DFT results

Task: estimate the r2SCAN result for YFeSiO$_{5}$ (space group C2/c).
Answer: largest atomic moment 3.71 μB, magnetisation 0.00 T and lead of parallel spins over the best other order -198 meV per magnetic atom

Experimentally, FeAu4 (alloy, Fm-3m) has a saturation moment per atom of 0.52 μB (saturation magnetisation at 5 K).
Task: estimate the r2SCAN result for FeAu$_{4}$ (space group C2/m).
Answer: largest atomic moment 3.34 μB, magnetisation 0.00 T, size of the spin polarisation at Fermi level 0.00 % and lead of parallel spins over the best other order -23.5 meV per magnetic atom

Task: estimate the r2SCAN+rVV10 result for C14 Laves phase NbFe2 (space group P63/mmc).
Answer: largest atomic moment 2.58 μB, magnetisation 1.26 T, size of the spin polarisation at Fermi level 44 % and lead of parallel spins over the best other order 24 meV per magnetic atom

Task: estimate the r2SCAN result for Ca$_{5}$CAs$_{2}$ (space group P2$_{1}$/c).
Answer: largest atomic moment 0.12 μB

Task: estimate the r2SCAN result for Mg$_{3}$Pt$_{5}$F$_{24}$ (space group R-3).
Answer: largest atomic moment 1.21 μB, magnetisation 0.06 T and lead of parallel spins over the best other order 2.6 meV per magnetic atom

Task: estimate the r2SCAN+U result for CdMn$_{2}$UO$_{6}$ (space group R3).
Answer: largest atomic moment 4.19 μB, magnetisation 0.00 T and lead of parallel spins over the best other order -17 meV per magnetic atom

Task: estimate the r2SCAN+rVV10 result for CrSeI (space group P3m1) (remark: the magnetic order is undecided).
Answer: largest atomic moment 2.98 μB, magnetisation 0.45 T and lead of parallel spins over the best other order 0.8 meV per magnetic atom

Task: estimate the r2SCAN result for CaPt$_{3}$P$_{2}$F$_{2}$ (space group P6$_{3}$/mmc) (remark: the magnetic order is undecided).
Answer: largest atomic moment 0.10 μB, magnetisation 0.05 T and size of the spin polarisation at Fermi level 25 %

Q: What does HSE06 give for La$_{2}$Re$_{3}$O$_{9}$ (space group P6$_{3}$/m)?
A: The largest atomic moment is 1.34 μB, the magnetisation is 0.00 T and the lead of parallel spins over the best other order is -131 meV per magnetic atom.

Q: What does r2SCAN give for Zr$_{2}$TaNb$_{2}$Mn$_{6}$Fe$_{2}$Al$_{2}$ (space group I-4)?
A: The largest atomic moment is 3.11 μB, the magnetisation is 0.00 T, the size of the spin polarisation at Fermi level is 0.00 % and the lead of parallel spins over the best other order is -65 meV per magnetic atom.

Task: estimate the PBEsol result for Fe$_{3}$Zn (space group P6$_{3}$/mmc).
Answer: largest atomic moment 1.86 μB, magnetisation 1.44 T, size of the spin polarisation at Fermi level 25 % and lead of parallel spins over the best other order 9 meV per magnetic atom

Q: What does r2SCAN give for FeNi$_{2}$Ge$_{3}$ (space group Pnma)?
A: The largest atomic moment is 1.90 μB and the lead of parallel spins over the best other order is -28.5 meV per magnetic atom.